DFT results

| formula | space group | system | method | remark | result | experiment |
|---|---|---|---|---|---|---|
| PtHfS₄ | P2/m | uniaxial strain ε = -3% along [001] | PBE+D3(BJ) | - | calculated minimum direct band gap 0.863 eV | - |
| Ga₈Te₂Se₃S₃ | P3m1 | - | MACE-MPA-0+D3(BJ) (machine-learned potential) | - | formation energy per atom -0.54 eV/atom | - |
| Al₃NP₂ | P3m1 | - | r2SCAN | - | cell volume per atom 16.8 Å^3/atom | - |
| VHfCSi | R3m | - | PET-OMat-S (machine-learned potential) | - | lowest Γ-point phonon frequency excluding acoustic modes (imaginary reported as negative) 151.3 cm-1 | - |
| Mg₂GeSiO₆ | Cc | uniaxial strain ε = +2.4% along [010] | HSE06@PBE | - | calculated minimum direct band gap 5.623 eV | - |
| B2 LiPd | - | +1% isotropic strain within the (001) plane | PET-OMAD-S (machine-learned potential) | - | cell volume per atom 12.8 Å^3/atom | unstrained LiPd (Pm-3m): volume 13.19 Å³/atom (diffraction) |
| Pb2HfTiO6 | I4/m | - | SevenNet-l3i5 (machine-learned potential) | - | formation energy per atom -2.42 eV/atom | - |
| TiHfAl₄C₅ | R3m | - | MACE-MPA-0 (machine-learned potential) | - | formation energy per atom -0.39 eV/atom | - |
| Mn3GaN | Pm-3m | +1% biaxial strain in the (001) plane | PBEsol | - | total magnetic moment per atom 0.60 μB per atom | - |
| ZnHgSe₂ | P3m1 | - | PBEsol | without LO-TO splitting | highest phonon wavenumber at q = 0 (without LO–TO splitting) 208 cm-1 | - |
| WSe3 | P4/nmm | - | PBE | - | formation energy per atom 0.14 eV/atom | - |
| SnTiBa₂O₆ | Pmm2 | at p = 3 GPa | revPBE | - | electron effective mass m* 0.35 m0 | - |
| Co₄NbTa | R3̄m | +4.5% biaxial (0001) strain at constant perpendicular cell length | PBEsol | doubtful | strain energy per atom 81.41 meV/atom | - |
| VHfS₄ | - | 2D form, uniaxially strained in-plane by -0.8%, normal to a shortest lattice vector | PBE | - | D(E) averaged from about 0.2 eV below to about 0.2 eV above E_F 0.467 states/eV per atom; spin polarization around the Fermi energy 93.21 %; maximum spin magnetic moment on a single atom 1.057 Bohr magnetons; strain energy per atom 0.532 meV/atom; in-plane uniaxial stress (+ tensile, − compressive) -0.578 N/m | - |
| TiCaO₃ | P4mm | keeping the PbTiO₃ lattice | PBE | - | lowest Γ-point phonon frequency excluding acoustic modes (imaginary reported as negative) 104.8 cm-1 | - |
| Al₂CuCr₃C | Fd3̄m | - | PBE | - | total magnetic moment per atom 0.50 μB per atom | - |
| Pd₃PtGe₂Si₂ | Pm | - | PBEsol | - | cell volume per atom 15.3 Å^3/atom | - |
| AlGa₂N₃ | P3m1 | -1.6% isotropic strain within the (101̄0) plane | PBEsol | - | cell volume per atom 10.8 Å^3/atom | - |
| AlGa₃N₂AsP | Cm | +0.75% isotropic strain within the (010) plane | vdW-DF-cx | - | D(E) averaged from about 0.2 eV below to about 0.2 eV above E_F 0.089 states/eV per atom | - |
| SnHgPb₃S₅ | I4mm | - | r2SCAN | - | calculated bandgap 0.00 eV | - |
| ZrS2 | P21/c | +1.6% biaxial strain in the (010) plane | optB88-vdW | - | calculated bandgap 0.73 eV | unstrained ZrS2 (C6, P-3m1): band gap 1.68 eV (indirect) |
| ReMo₂TiS₈ | Imm2 | - | vdW-DF-C09 | - | formation energy per atom -1.18 eV/atom | - |
| AlGa₄As₃Sb₂ | Cm | +1.6% isotropic strain within the (001) plane | PBE | doubtful: the gap is so narrow that the bands may be crossed or inverted | calculated minimum direct band gap 0.036 eV | - |
| Zr₂SrBaO₆ | Cmmm | - | PBE0@PBE | - | calculated minimum direct band gap 5.949 eV | - |
| TaMnGe4 | C2/m | -1.2% uniaxial strain along [010] | PBEsol | - | distance from Mn to its farthest first-shell neighbor 2.844 angstrom; mean transverse strain ε_trans 0.376 % | - |
| Mo₂NbZrN₄ | P2/m | +0.75% isotropic strain within the (001) plane | PBE | - | calculated bandgap 0.00 eV | - |
| Cu3S4 | Fd-3m | - | PBEsol | - | D(E) averaged from about 0.4 eV below to about 0.4 eV above E_F 0.773 states/eV per atom | - |
| Mn₂SeTe | Cm | +1% isotropic strain within the (010) plane | PBEsol | - | total magnetic moment per atom 0.00 μB per atom | - |
| ZrSe₂ | - | 2D form, keeping the ZrS₂ lattice | LDA | - | D(E) averaged from about 0.2 eV below to about 0.2 eV above E_F 0.163 states/eV per atom | - |
| Cu₂HfSrSb₄ | P4mm | at p = 2 GPa | PW91 | - | D(E) averaged from about 0.2 eV below to about 0.2 eV above E_F 0.369 states/eV per atom | - |
| BaS | P6₃/mmc | uniaxial strain ε = +1.6% along [11̄00] | PBE | - | strain energy per atom 1.284 meV/atom; σ_uniaxial (tensile > 0) 0.784 GPa | - |
| SnSiGe₂ | Cm | Cm configuration, 61% heteroatomic pairs | MACE-MPA-0 (machine-learned potential) | - | cell volume per atom 25.0 Å^3/atom | - |